Compound; Symmetry; Case; expt.; Method; Result
SnSi5C2Ge4; P1; -; -; r2SCAN+SOC; D(E) averaged from about 0.4 eV below to about 0.4 eV above EF 0.166 states/eV per atom
W3Mo3Pt2; P-4m2; -; -; TASK; D(E) averaged from about 0.4 eV below to about 0.4 eV above EF 0.703 states/eV per atom
γ′-AlNi3; -; -; ordered moment = 0.075 μB (cubic Cu3Au type (L1_2), for Ni, magnetisation); HISS; "D(E) averaged from about 0.4 eV below to about 0.4 eV above EF 0.213 states/eV per atom; spin polarization near the Fermi level 10.96 %; maximum spin magnetic moment on a single atom 0.542 μB"
Zn6HfSc2; P6/mmm; -; -; vdW-DF3-opt2; D(E) averaged from about 0.4 eV below to about 0.4 eV above EF 0.682 states/eV per atom
V2TaSi6; C222; neutral missing vanadium atom (Va_V), 36-atom cell; -; DFT-PBEsol; D(E) averaged from about 0.4 eV below to about 0.4 eV above EF 0.385 states/eV per atom
Al4NiPtIr2; P4mm; Zn on the Ir site (Zn_Ir) (8-fold site), 1 in 8; -; DFT-PBEsol; D(E) averaged from about 0.4 eV below to about 0.4 eV above EF 0.306 states/eV per atom
FeMnCaSi2; I-4m2; Ge on the Si site (Ge_Si), 25% Ge; -; DFT-PBEsol; "D(E) averaged from about 0.4 eV below to about 0.4 eV above EF 0.630 states/eV per atom; spin polarization near the Fermi level -30.39 %; total spin moment per cell 6.092 μB; maximum spin magnetic moment on a single atom 2.012 μB"
Rh3ScB2; P6/mmm; neutral missing Sc atom (v_Sc), 36-atom cell; -; DFT-r2SCAN; D(E) averaged from about 0.4 eV below to about 0.4 eV above EF 0.393 states/eV per atom